AgNi₂Si [I4/mcm, no. 140] | r²SCAN | resistivity ρ at 300 K 16.3 μΩ·cm
Y2CoSn3 [Cm] | PBEsol | resistivity ρ at 300 K 75.5 μΩ·cm
Ca₃AlN [Pm3̄m, no. 221] | PBEsol | resistivity ρ at 300 K 31.9 μΩ·cm
SrPtCu [P-6m2], on the lattice of SrPtZn | PBEsol | resistivity ρ at 300 K 7.7 μΩ·cm
Ba2SrCa [F-43m] | PBEsol (remark: doubtful) | resistivity ρ at 300 K 95.1 μΩ·cm
LaPt₃Cu₂ [P6/mmm, no. 191] | PBEsol (remark: doubtful) | resistivity ρ at 300 K 22.5 μΩ·cm
Ta₂CB [P3̄m1, no. 164] | PBEsol | resistivity ρ at 300 K 69.0 μΩ·cm
ScInZr₂N₄ [Cmmm, no. 65] | PBEsol | resistivity ρ at 300 K 20.7 μΩ·cm
HfZrTi₂Si₄ [Pm, no. 6] | PBEsol | resistivity ρ at 300 K 21.5 μΩ·cm
ZnCu [P6̄m2, no. 187] | r²SCAN | resistivity ρ at 300 K 4.2 μΩ·cm [experiment: ZnCu (Pm-3m): resistivity = 5 μΩ cm]
SrMgIn₂Al [I4̄m2, no. 119] | r²SCAN | resistivity ρ at 300 K 15.9 μΩ·cm
BaSrZn2Ge2 [P-3m1] | PBEsol (remark: doubtful) | resistivity ρ at 300 K 74.9 μΩ·cm
Ta2VMo3 [P4/mmm], on the lattice of Ta2NbMo3 | PBEsol | resistivity ρ at 300 K 6.5 μΩ·cm
BaTaO₃ [Cmmm, no. 65], with the lattice vectors of SrTaO₃ | r²SCAN | resistivity ρ at 300 K 8.2 μΩ·cm
NiCu₂Al₃ [P3̄m1, no. 164] | r²SCAN | resistivity ρ at 300 K 6.3 μΩ·cm
TaW₃Mo₃Al [R3, no. 146] | r²SCAN | resistivity ρ at 300 K 53.7 μΩ·cm
TaHfMo₄ [P3̄m1, no. 164] | PBEsol | resistivity ρ at 300 K 8.7 μΩ·cm
W₂TaMo₃ [P2/m, no. 10], with the lattice vectors of Ti₂TaMo₃ | r²SCAN | resistivity ρ at 300 K 5.5 μΩ·cm
AlB2-type MgB₂ [P6/mmm, no. 191] | PBEsol | resistivity ρ at 300 K 5.8 μΩ·cm [experiment: resistivity = 9.6 μΩ cm (polycrystal, 300 K)]
RhPdZnAl [P4mm, no. 99] | PBEsol | resistivity ρ at 300 K 7.3 μΩ·cm
Te [Pm3̄m, no. 221], at 1.5 gigapascals | PBEsol (remark: doubtful) | resistivity ρ at 300 K 11.5 μΩ·cm
CaPd2P2 [P4/mmm] | PBEsol | resistivity ρ at 300 K 23.0 μΩ·cm
La₂Y₂Ge₂O [I4/mmm, no. 139] | PBEsol | resistivity ρ at 300 K 159.2 μΩ·cm
Ti₃Cu₄Si₂ [P6̄2m, no. 189] | PBEsol (remark: doubtful) | resistivity ρ at 300 K 76.1 μΩ·cm
V₄C₃ [C2/m, no. 12] | PBEsol | resistivity ρ at 300 K 21.0 μΩ·cm
MgAg₂Sn [P4/mmm, no. 123] | PBEsol | resistivity ρ at 300 K 6.9 μΩ·cm
MgCu₆In [P6̄m2, no. 187] | r²SCAN | resistivity ρ at 300 K 6.2 μΩ·cm
CaScCu2Ga2 [P-3m1] | PBEsol | resistivity ρ at 300 K 16.7 μΩ·cm
Sc2AlN [P63/mmc] | PBEsol | resistivity ρ at 300 K 27.1 μΩ·cm
Ta2NbWRu2 [Cmmm] | PBEsol | resistivity ρ at 300 K 30.1 μΩ·cm
Zn₃Al₂ [I4/mmm, no. 139] | r²SCAN | resistivity ρ at 300 K 4.1 μΩ·cm
Zr6IrPd [I4/mmm], on the lattice of Ti6IrPd | r²SCAN | resistivity ρ at 300 K 28.3 μΩ·cm